First-principles data

HSE06 hybrid DFT run on monoclinic Ni6AlTe2 in Cm finished: density of states within about 0.4 eV of the Fermi level = 0.392 states/eV per atom
GAM run on (11-20)-oriented hexagonal BaZnSn surface in P63/mmc, 9.3 Å film finished: ionization potential = 3.06 eV
LDA+U run on (001)-oriented tetragonal ErTiGe surface in P4/nmm, 7.6 Å film finished: magnetic moment = 0.75 μB/atom
SevenNet-0 (machine-learned potential) run on AuCu2Sn3 in P-3m1, neutral Au interstitial, 36-atom cell, from the pure elements finished: formation energy = 0.17 eV
rVV10 run on GeAs2Te4 in R-3m finished: theoretical widest gap near the Fermi level = 0.221 eV, theoretical gap between filled and empty levels = 0.221 eV
PET-OMat-S (machine-learned potential) run on orthorhombic ErCoSi2 in Cmcm finished: volume = 16.0 Å³/atom
DFT (PBEsol) run on monoclinic ordered ZnS0.1Te0.9 in Cm, I substituting for Te (I(Te)) (site 9 of 9), 5.56% I (remark: doubtful) finished: net spin moment of the cell = 0.123 μB, largest spin moment on one atom = 0.014 μB
r²SCANh run on orthorhombic ordered Cd0.75Zn0.25S0.75Se0.25 in Amm2 finished: theoretical widest gap near the Fermi level = 1.850 eV, theoretical gap between filled and empty levels = 1.850 eV
GW (G0W0@PBEsol) run on (11-20)-oriented trigonal CaAg2Se2 surface in P-3m1, 6.4 Å film finished: theoretical smallest direct gap = 2.143 eV
r²SCAN+rVV10 run on (001)-oriented orthorhombic Ni2SnAs surface in Pmmn, 13.0 Å film finished: surface energy = 1.34 J/m2
HSE06 hybrid DFT run on chalcopyrite AgAlSe2 in I-42d, S substituting for Se, 1 in 16 finished: theoretical widest gap near the Fermi level = 2.345 eV, theoretical gap between filled and empty levels = 2.345 eV [lab value: undoped AgAlSe2 (I-42d): band gap 2.55 eV]
DFT-LDA run on Ag4Si in P-421c, (001) surface, 8.6 Å film finished: density of states within about 0.2 eV of the Fermi level = 0.364 states/eV per atom